Simulation summary

AsLa2P [R-3m, rhombohedral]; r²SCAN+rVV10; cell volume per atom: 28.6 Å3/atom
Sr6Bi3O2 [I4/mmm]; r²SCAN+rVV10; cell volume per atom: 30.7 Å3/atom
C9H8Br2O3 [P21, monoclinic]; r²SCAN+rVV10; cell volume per atom: 10.8 Å3/atom [lab value: volume = 11.20 Å³/atom (100 K, diffraction)]
As2CsMoO8 [P-1, triclinic]; r²SCAN+U; cell volume per atom: 17.4 Å3/atom
As4S3SiY8 [R-3m, rhombohedral]; r²SCAN; cell volume per atom: 23.5 Å3/atom
H5KLi2Sr [P4/mmm, tetragonal]; r²SCAN; cell volume per atom: 13.8 Å3/atom
Ga3La2MgNi4 [P-4m2, tetragonal]; r²SCAN; cell volume per atom: 17.8 Å3/atom
CoPd3 [P63/mmc, hexagonal]; r²SCAN; cell volume per atom: 14.2 Å3/atom